We ran binary-encounter-Bethe (BEB) theory on Hartree-Fock orbitals with an ωB97M-V threshold on gaseous InMe(NH2)2 (name: diamido(methyl)indium) (remark: not checked against measurements) and found that its total electron-impact ionization cross section at 10 eV is 0.185 Å², its total electron-impact ionization cross section at 12 eV is 0.795 Å², its total electron-impact ionization cross section at 15 eV is 1.99 Å², its total electron-impact ionization cross section at 20 eV is 4.57 Å², its total electron-impact ionization cross section at 30 eV is 8.14 Å² and its total electron-impact ionization cross section at 50 eV is 11.4 Å².
Experiment gives CaGe (Cmcm) a = 4.57, b = 10.832, c = 3.998 Å (single crystal, 200 K, single-crystal X-ray diffraction, on the paper's own axes). When CaGe (Cmcm) (axes c < a < b) is calculated with RPBE, the lattice constant a is 4.626 Å, the lattice constant b is 11.041 Å and the lattice constant c is 4.077 Å.
We ran r2SCAN + a Boltzmann size-effect model on PtCu₃ (Pm3̄m) ((001) top surface, current along [100], single crystal with fully diffuse surfaces) (remark: not checked against measurements; its bulk resistivity comes from a calculation that missed its lab check) and found that its square-wire resistivity at 295 K (5 nm wide) is 17.1 μΩ cm, its square-wire resistivity at 295 K (10 nm wide) is 10.4 μΩ cm and its square-wire resistivity at 295 K (20 nm wide) is 6.83 μΩ cm.
We ran r2SCAN on r2SCAN+rVV10 geometries on a Cl atom (in Cl3Si; bonded to Si) of the adsorbed product of the step O-H* + SiCl4 → O-SiCl3* + HCl on HfO₂(1̄11) (monoclinic, hydroxylated, 2.3 terminal OH nm⁻² + 2.3 bridging OH nm⁻²) (coverage 0.76 per nm²) (remark: the product may have lower forms) and found that its Bader charge of Cl (ground state) is -0.74 e, its Bader charge of Cl (with the core hole, counting its charge) is 0.03 e and its adsorbate's gain of Bader electrons with the core hole (which overstates the charge transfer) is 0.18.
When an O atom (bonded to 1 Ti at 2.06 Å, 2 Hf at 2.14 to 2.21 Å and 1 La at 2.48 Å; bonded to the added La; 2.1 Å into the amorphous HfO2 from the electrode's outer plane) at La on Hf's site (2.9 Å into the amorphous HfO2 from the electrode's outer plane) in a stack of a-HfO₂/a-SiO₂ between TiN(001) electrodes with 1.7 extra O atoms per nm² is calculated with LAK ΔSCF on r2SCAN geometries (remark: atoms' shifts narrowly missed their lab check; one small model of the interface; includes a wider rearrangement of the stack; the oxide's binding energies are probably too high), the core-level O 1s binding energy (from the Fermi level, calibrated to one measured line) is 530.73 eV.
When amorphous W2C is calculated with r2SCAN meta-GGA (remark: not checked against measurements; a learned potential made the glass), the density is 16.52 g/cm³ and the rough bulk modulus is 310 GPa.
We ran r2SCAN meta-GGA on polar orthorhombic (Pca21) HfO2 with Gd on 12.5% of the cation sites and Nb on 12.5% of the cation sites (stress-free, one quasi-random Hf24Gd4Nb4O64 cell) (remark: not checked against measurements) and found that its Hill bulk modulus is 183 GPa and its Hill shear modulus is 101 GPa.
When the gas-phase dissociative ionization e⁻ + Ru(PhEt)(C4H6) → Ru(PhEt) + 1,3-C4H6⁺ + 2 e⁻ (PhEt: ethylbenzene, ligand: butadiene) is calculated with PBE0-D3(BJ)//ωB97X-D3(BJ) (remark: not checked against measurements), the thermochemical threshold energy at 0 K is 12.23 eV.